According to r²SCAN, Pb$_2$Ge$_3$ (space group R3m, No. 160) has an electronic DOS in a window of about ±0.2 eV centered on the Fermi energy of 0.138 states/eV per atom.
According to HISS, Fe$_3$PtNi$_2$ (space group P3m1, No. 156) (lattice fixed to that of Ru$_3$PtNi$_2$) has a calculated band-gap energy of 0.00 eV.
At the GGA-PBEsol level, MgSiO3 post-perovskite (space group Cmcm) (at 1.5 GPa) shows a mean atomic volume of 8.2 A^3/atom. In the lab, MgSiO3 (Pbca) at ambient pressure shows a volume of 10.43 Å³/atom (diffraction).
At the r²SCAN level, BaCu3Si (space group P4/nmm) shows a mean atomic volume of 19.0 A^3/atom.